Crystal & Symmetry & Functional & Remark & top zone-centre optical mode [cm⁻¹] & measured \\
\hline
trigonal Y2O2(O2) & P-3m1 & r²SCANh & without LO-TO splitting & 955 & - \\
monoclinic ordered ZnSnAs0.5P1.5 & C2 & r²SCAN & without LO-TO splitting & 344 & - \\
orthorhombic LuInO3 & Ibca & r²SCANh & without LO-TO splitting & 623 & - \\
zinc-blende cadmium sulfide & F-43m & r²SCAN & without LO-TO splitting & 228 & CdS (F-43m): highest zone-centre phonon 246 cm⁻¹ (film, 4.1 nm, 100 K, in situ resonant Raman) \\